First-principles data

We ran DFT-PBE on Sb3As in R-3m and found that its computed band gap is 0.00 eV.

We ran PET-MAD-S 1.6+D3(BJ) (machine-learned potential) on monoclinic ordered In0.75Ga0.25N in Pm ((010) plane strained biaxially by +2%) and found that its volume per atom is 14.6 A^3/atom.

When BaSrZr2O6 in P4/mmm is calculated with SevenNet-l3i5 (machine-learned potential), the incompressibility is 151 GPa.

When MgBeO2 in P3m1 (+1.5% uniaxial strain along [1-100], other dimensions held) is calculated with SevenNet-0 (machine-learned potential), the strain energy Es is 1.217 meV/atom and the σ_uniaxial (tensile > 0) is 2.609 GPa.

When hexagonal Rh3LaSi2 in P6/mmm is calculated with DFT-r2SCAN (remark: without LO-TO splitting), the top zone-centre optical mode is 394 1/cm.

We ran DFT-PBE on rhombohedral Co6Nb7 in R-3m ((0001) plane strained biaxially by +2%) and found that its electronic DOS in a window of about ±0.4 eV centered on the Fermi energy is 1.127 states/eV per atom, its strain energy Es is 11.63 meV/atom and its mean biaxial stress (tension positive) is 6.824 GPa.

We ran DFT-PBEsol on rhombohedral Al2Cu4AgNi in R3m (uniaxial [11-20] strain of +1.6%) and found that its mean lateral strain ε_lat is -0.622 %.

When purple gold (AuAl2) is calculated with DFT-PBEsol, the volume per atom is 18.1 A^3/atom. In the lab, it shows a volume of 18.00 Å³/atom (diffraction).

We ran Stillinger-Weber (force field) on trigonal Zn2CdSSe2 in P3m1 (at a pressure of 1 GPa) and found that its volume per atom is 23.1 A^3/atom.

When cubic ordered Sn0.25Si0.75C in P-43m (uniaxial [111] strain of -3.6%) is calculated with DFT (LDA), the static dielectric constant is 11.4.

When orthorhombic Hf4CN3 in Cmmm is calculated with DFT-r2SCAN, the electronic DOS in a window of about ±0.2 eV centered on the Fermi energy is 0.234 states/eV per atom.

We ran DFT-PBE on cubic ordered Mg0.75Zn0.25O in Pm-3m (+2% biaxial strain in (001), no Poisson relaxation) and found that its average nearest-neighbor distance is 2.136 Å, its shortest O nearest-neighbour distance is 2.136 Å and its longest O–neighbour distance in the first coordination sphere is 2.179 Å.

When hexagonal ordered Sn0.5Ge0.5 in P6_3mc is calculated with PET-MAD-S 1.6 (machine-learned potential), the elastic tensor component C44 is 23.17 GPa, the Poisson's ratio (Hill) is 0.272, the calculated Vickers hardness (empirical relation) is 4.127 GPa, the longitudinal acoustic velocity (polycrystalline average) is 3.996 km s⁻¹, the vt (polycrystal) is 2.236 km s⁻¹ and the Debye temperature ΘD from the average sound velocity is 241.0 K.

When tetragonal zinc oxide in P4_2/mnm (at a pressure of 6 GPa) is calculated with DFT (LDA) (remark: without LO-TO splitting), the top zone-centre optical mode is 638 1/cm. When ZnO (P63mc) is measured, the highest zone-centre phonon is 552 cm⁻¹ (the silent B1 mode, at 10 K, by inelastic neutron scattering, on a single crystal).

When orthorhombic AlGa2P2Sb in Imm2 is calculated with DFT-PBEsol, the volume per atom is 22.8 A^3/atom.

We ran DFT-PBE on wurtzite zinc selenide in P6_3mc ((0001) plane strained biaxially by -2%) and found that its lattice constant a is 3.969 Å, its c-axis length is 6.728 Å, its theoretical density is 5.223 g/cc, its average nearest-neighbor distance is 2.456 Å, its shortest Zn nearest-neighbour distance is 2.456 Å and its longest Zn–neighbour distance in the first coordination sphere is 2.481 Å. In experiments on unstrained ZnSe (wurtzite, P63mc), a = 4, c = 6.54 Å (300 K) and the density is 5.26 g/cm³ (300 K).

When trigonal AlGaNP in P3m1 ((10-10) plane strained biaxially by -2%) is calculated with DFT-PBEsol, the c-axis length is 5.700 Å, the theoretical density is 3.897 g/cc, the average nearest-neighbor distance is 2.014 Å, the shortest Al nearest-neighbour distance is 1.869 Å, the longest Al–neighbour distance in the first coordination sphere is 1.869 Å and the strain perpendicular to the (10-10) plane is 1.848 %.

We ran DFT (LDA) on a 2D sheet of BiSbGa2Te6 (biaxially strained in plane by +3%) (remark: doubtful) and found that its electron affinity (EA) is 4.76 eV.

When monoclinic ordered In0.75Al0.25P in Cm (uniaxial [001] strain of -0.8%) is calculated with CHGNet 0.3.0 (machine-learned potential), the volume per atom is 24.5 A^3/atom.

We ran GLLB-SC on monoclinic MgNaBO3 in C2/c (+1% axial strain along [100] at fixed cross-section) and found that its electron effective mass is 0.52 m₀.

When Co in Fm-3m is calculated with AM05, the magnetic moment is 1.66 μ_B/atom. In the lab, it shows a saturation moment per atom of 1.7 μB (close-packed cubic).

We ran DFT-PBEsol on orthorhombic ordered Mn2In0.5Al0.5B2 in Cmmm ([001], [100] shear strain component = +2.25%) and found that its electronic DOS in a window of about ±0.2 eV centered on the Fermi energy is 0.690 states/eV per atom, its near-EF spin polarization is 13.70 %, its maximum site-projected spin moment is 0.274 Bohr magnetons, its strain energy Es is 2.485 meV/atom and its shear stress τ is 3.700 GPa.

When cubic titanium monotelluride in F-43m is calculated with DFT-PBEsol, the magnetic moment is 1.00 μ_B/atom.

We ran PET-OMAD-S (machine-learned potential) on In4GaAlN6 in P3m1 and found that its volume per atom is 14.0 A^3/atom.

We ran DFT-PBE on orthorhombic Ti4Hf4Si5 in Cmmm (+3% biaxial strain in (001), no Poisson relaxation) (remark: doubtful) and found that its strain energy Es is 24.14 meV/atom.

When a 2D sheet of SnZrS4 is calculated with DFT-HSE06, the computed direct band gap is 1.847 eV.

When rhombohedral MoZrCN in R3m is calculated with PET-MAD-S 1.6 (machine-learned potential), the elastic tensor component C44 is 145.6 GPa, the Poisson's ratio (Hill) is 0.302, the longitudinal acoustic velocity (polycrystalline average) is 7.373 km s⁻¹, the vt (polycrystal) is 3.927 km s⁻¹ and the Debye temperature ΘD from the average sound velocity is 581.6 K.

We ran PET-OMat-S (machine-learned potential) on orthorhombic ordered Hf0.5Ti0.5Si2 in Amm2 (uniaxial [100] strain of +1.2%) and found that its volume per atom is 15.5 A^3/atom.

When Sn2SeTe in R-3m (+2.25% shear strain between [1-100] and [0001]) is calculated with DFT-PBE, the average nearest-neighbor distance is 3.048 Å, the shortest Te nearest-neighbour distance is 3.157 Å and the longest Te–neighbour distance in the first coordination sphere is 3.201 Å.

We ran PBE+D3(BJ) on hexagonal indium monotelluride in P-6m2 ((0001) plane strained biaxially by -1.5%) and found that its computed band gap is 0.48 eV. As measured, unstrained InTe (tetragonal TlSe-type, I4/mcm) has a band gap of 0.4 eV (77 K, scanning tunnelling spectroscopy).

We ran SevenNet-l3i5 (machine-learned potential) on cubic antiperovskite TlTi3N and found that its formation energy is -0.81 eV per atom.

We ran DFT-PBE on SnSi4Ge5 in I-4m2 and found that its lattice constant a is 4.037 Å, its c-axis length is 28.68 Å, its theoretical density is 4.221 g/cc and its average nearest-neighbor distance is 2.458 Å.